{"formula": "Sc6Al6SiN11", "sg": "Cm", "xc": "PBEsol", "unit-cell parameter a [Å]": 10.55, "unit-cell parameter b [Å]": 6.314, "c lattice constant [Å]": 9.195}
{"formula": "CaIn2Ge2", "sg": "P-3m1", "case": "Na atom occupying a Ca lattice site (Na_Ca), substituted fraction x = 1/6", "xc": "r2SCAN", "unit-cell parameter a [Å]": 4.431, "c lattice constant [Å]": 7.386, "doped-site bond distance d_avg, averaged over the 6 nearest neighbours [Å]": 3.126, "relative change in volume per atom [%]": 0.209}
{"formula": "Pt7AlGe2", "sg": "I4/mmm", "case": "Sn atom occupying a Ge lattice site (Sn_Ge), substituted fraction x = 1/6", "xc": "r2SCAN", "unit-cell parameter a [Å]": 3.973, "c lattice constant [Å]": 20.48, "doped-site bond distance d_avg, averaged over the 8 nearest neighbours [Å]": 2.677, "relative change in volume per atom [%]": 1.990}
{"formula": "O3-NaTiS2", "xc": "r2SCAN", "unit-cell parameter a [Å]": 3.533, "c lattice constant [Å]": 19.96, "density ρ [g/cc]": 3.116, "mean NN distance [Å]": 2.562, "shortest interatomic distance [Å]": 2.484, "experimental value": "a = 3.469, c = 20.58 Å (diffraction)"}
{"formula": "CsKMgPb", "sg": "Pm", "case": "Sb atom occupying a Pb lattice site (Sb_Pb), substituted fraction x = 1/12", "xc": "r2SCAN", "unit-cell parameter a [Å]": 7.421, "unit-cell parameter b [Å]": 6.715, "c lattice constant [Å]": 7.393, "doped-site bond distance d_avg, averaged over the 2 nearest neighbours [Å]": 2.796, "relative change in volume per atom [%]": -0.686}
{"formula": "LaRhSi2", "sg": "C2/c", "case": "Ba atom occupying a La lattice site (Ba_La), substituted fraction x = 1/8", "xc": "r2SCAN", "unit-cell parameter a [Å]": 4.380, "unit-cell parameter b [Å]": 17.02, "c lattice constant [Å]": 4.203, "doped-site bond distance d_avg, averaged over the 15 nearest neighbours [Å]": 3.347, "relative change in volume per atom [%]": 1.215}
{"formula": "Li2AuSn2", "sg": "Fddd", "xc": "r2SCAN", "unit-cell parameter a [Å]": 6.447, "unit-cell parameter b [Å]": 6.477, "c lattice constant [Å]": 19.88}
{"formula": "Ga5P3As2", "sg": "Cm", "case": "Te atom occupying an As lattice site (Te_As) (site 2 of 2), substituted fraction x = 1/6", "xc": "r2SCAN", "unit-cell parameter a [Å]": 13.12, "unit-cell parameter b [Å]": 3.936, "c lattice constant [Å]": 9.634, "doped-site bond distance d_avg, averaged over the 4 nearest neighbours [Å]": 2.682, "relative change in volume per atom [%]": 2.189}
{"formula": "MgLaSn", "sg": "P63/mmc", "case": "In substituting for Mg, 1 in 12", "xc": "r2SCAN", "unit-cell parameter a [Å]": 4.981, "c lattice constant [Å]": 7.794, "doped-site bond distance d_avg, averaged over the 3 nearest neighbours [Å]": 2.952, "relative change in volume per atom [%]": 0.146}
{"formula": "MgCd4HgTe6", "sg": "Cm", "xc": "r2SCAN", "unit-cell parameter a [Å]": 15.35, "unit-cell parameter b [Å]": 4.632, "c lattice constant [Å]": 13.07}
{"formula": "PtCu5Zn6", "sg": "Immm", "xc": "PBEsol", "unit-cell parameter a [Å]": 3.809, "unit-cell parameter b [Å]": 6.944, "c lattice constant [Å]": 11.47, "density ρ [g/cc]": 9.902, "mean NN distance [Å]": 2.545, "shortest interatomic distance [Å]": 2.528}
{"formula": "MAX-phase Ti2GaN", "xc": "r2SCAN", "unit-cell parameter a [Å]": 2.994, "c lattice constant [Å]": 13.29, "experimental value": "a = 3 Å"}
{"formula": "La3Ga3Al8", "sg": "Immm", "case": "Hg atom occupying a Ga lattice site (Hg_Ga) (10-fold site), substituted fraction x = 1/9", "xc": "PBEsol", "unit-cell parameter a [Å]": 4.417, "unit-cell parameter b [Å]": 10.17, "c lattice constant [Å]": 12.85, "doped-site bond distance d_avg, averaged over the 10 nearest neighbours [Å]": 2.962, "relative change in volume per atom [%]": 0.478}
{"formula": "Al5P2As3", "sg": "C2", "case": "Se atom occupying an As lattice site (Se_As) (site 1 of 2), 16.7% Se doping", "xc": "r2SCAN", "unit-cell parameter a [Å]": 12.48, "unit-cell parameter b [Å]": 5.597, "c lattice constant [Å]": 8.830, "doped-site bond distance d_avg, averaged over the 4 nearest neighbours [Å]": 2.541, "relative change in volume per atom [%]": -0.375}
{"formula": "6H-SiC", "case": "Re atom occupying a Si lattice site (Re_Si) (site 2 of 3), substituted fraction x = 1/24", "xc": "r2SCAN", "unit-cell parameter a [Å]": 3.091, "c lattice constant [Å]": 15.20, "doped-site bond distance d_avg, averaged over the 4 nearest neighbours [Å]": 1.988, "relative change in volume per atom [%]": 1.406}
{"formula": "Hf4RuCo", "sg": "P4/mmm", "xc": "r2SCAN", "unit-cell parameter a [Å]": 3.215, "c lattice constant [Å]": 10.52, "density ρ [g/cc]": 13.36, "mean NN distance [Å]": 2.777, "avg. distance from Co to its 8 NNs [Å]": 2.767}